First-principles data

Co3Ni3Cd2C2 (space group P4mm) by r2SCAN -> net moment 0.44 μB/atom
Cd7ZnS8 (space group P3m1), +1.6% biaxial strain in the (11-20) plane by LDA -> hole mass (harmonic mean over directions) 0.291 m_e, energy relative to the unstrained cell 3.502 meV/atom, mean in-plane stress, positive in tension 1.496 GPa
GaAlN2 (space group P3m1), +1.6% biaxial strain in the (0001) plane by r2SCAN -> volume 11.2 Å³/atom
WTiAl<sub>10</sub> (space group No. 149), -3% uniaxial deformation along [0001] by WC (remark: doubtful) -> density of states within about 0.4 eV of the Fermi level 0.468 states/eV per atom
rock-salt SnTe (space group Fm-3m) by AM05 -> longitudinal speed of sound in a polycrystal 3.683 km/s, transverse speed of sound in a polycrystal 2.192 km/s, elastic Debye temperature 227.8 K; vs measured: longitudinal speed of sound = 3.23 km/s (298 K), transverse speed of sound = 1750 m/s (ultrasonic pulse echo), Debye temperature = 132 K (cubic)
TaVH (space group No. 8), ε<sub>biax</sub> = -3% in the (001) plane by PBEsol -> longest distance from H to its first shell of neighbours 1.920 Å, strain normal to the (001) plane 3.776 %
CoCu<sub>2</sub>Al (space group No. 10) by PBEsol -> density of states within about 0.2 eV of the Fermi level 0.574 states/eV per atom, mean Fermi velocity 3.757 10⁵ m/s
NbW<sub>3</sub> (space group No. 166) by LDA -> calculated band gap 0.00 eV
PtZrTiS<sub>6</sub>, 2D slab, biaxially strained in plane by +0.75% by PBE -> electron affinity 5.26 eV
cubic RbCdF<sub>3</sub> by SevenNet-0 (machine-learned potential) -> shear modulus (Hill average) 22.15 GPa, Young's modulus (Hill average) 58.47 GPa, elastic constant C11 98.91 GPa, elastic constant C12 31.60 GPa, elastic constant C44 16.64 GPa, highest zone-centre vibration of the computed cell 453.0 cm⁻¹; vs measured: shear modulus = 25.7 GPa (perovskite (cubic), 298 K, Hill average from single-crystal constants, ultrasonic pulse), C11 = 109.6 GPa, C12 = 37.3 GPa, C44 = 20.4 GPa
Ti<sub>2</sub>GeO<sub>2</sub> (space group No. 119) by LDA -> volume 15.3 Å³/atom
Cr<sub>4</sub>MnB<sub>2</sub>As (space group No. 140) by PBE -> net moment 0.00 μB/atom
rhombohedral Bi (space group No. 166) by PBEsol -> volume 34.4 Å³/atom; vs measured: volume = 34.99 Å³/atom (4 K, diffraction)
Ag<sub>5</sub>PS<sub>4</sub>Cl<sub>2</sub> (space group No. 38) by PBEsol -> calculated band gap 1.34 eV; vs measured: optical gap = 2.71 eV (at room temperature, by diffuse reflectance)
WMoSe<sub>4</sub>, 2D slab by PBEsol -> electron affinity 3.70 eV
BaAl2HfO6 (space group P4/mmm) by PBE -> lowest optical phonon at the zone centre (negative if imaginary) -215.2 cm⁻¹
Nb<sub>3</sub>TaO<sub>8</sub> (space group No. 21) by WC -> volume 11.7 Å³/atom
BaSrHf2O6 (space group P4/mmm) by PBE -> density 7.787 g/cm³, mean distance to the nearest neighbour 2.247 Å, lattice constant a 4.166 Å, lattice constant c 8.331 Å, mean distance from the Sr site to its 12 nearest neighbours 2.922 Å
Lu<sub>3</sub>In<sub>2</sub>As<sub>5</sub> (space group No. 12) by SevenNet-l3i5 (machine-learned potential) -> lowest optical phonon at the zone centre (negative if imaginary) 43.03 cm⁻¹
FeRu (space group No. 129) by PBEsol -> volume 12.1 Å³/atom
Hg<sub>3</sub>S<sub>2</sub>Se (space group No. 5) by PBE+D3(BJ) -> lowest optical phonon at the zone centre (negative if imaginary) 31.58 cm⁻¹
β-LiAg (space group No. 221) by PBEsol -> density of states within about 0.2 eV of the Fermi level 0.293 states/eV per atom
HfZrTi2Si8 (space group Cm), at 2 GPa by PBE -> volume 15.3 Å³/atom
BiSb3Te6 (space group R3m), +1% uniaxial strain along [1-100] by SevenNet-l3i5+D3(BJ) (machine-learned potential) -> volume 32.0 Å³/atom
PbSiP<sub>2</sub> (space group No. 156), ε<sub>biax</sub> = -1.5% in the (0001) plane by PBE+D3(BJ) -> lattice constant a 3.664 Å, lattice constant c 8.484 Å, density 5.003 g/cm³, mean distance to the nearest neighbour 2.338 Å, shortest distance from Si to its first shell of neighbours 2.203 Å, longest distance from Si to its first shell of neighbours 2.320 Å
MgCdTe<sub>2</sub> (space group No. 160) by PBE -> volume 35.3 Å³/atom
Pb<sub>2</sub>HfSnO<sub>6</sub> (space group No. 38) by MACE-MPA-0+D3(BJ) (machine-learned potential) -> lowest optical phonon at the zone centre (negative if imaginary) -80.11 cm⁻¹
GeSi<sub>2</sub>O<sub>6</sub> (space group No. 21), at a pressure of 6 GPa by LDA (remark: doubtful) -> hole mass (harmonic mean over directions) 2.285 m_e
WMoTe<sub>4</sub> (space group No. 187), ε<sub>biax</sub> = +3% in the (0001) plane by WC -> hole mass (harmonic mean over directions) 1.075 m_e
YGa<sub>2</sub> (space group No. 191) by PBEsol -> volume 20.2 Å³/atom; vs measured: volume = 21.05 Å³/atom (diffraction)
CoAu<sub>3</sub> (space group No. 221) by EAM (force field) (remark: not the ground state; without LO-TO splitting) -> top optical phonon 161 cm-1
MnFePtNi5 (space group P4/mmm), -3% biaxial strain in the (100) plane, other dimensions held by optB88-vdW -> calculated band gap 0.00 eV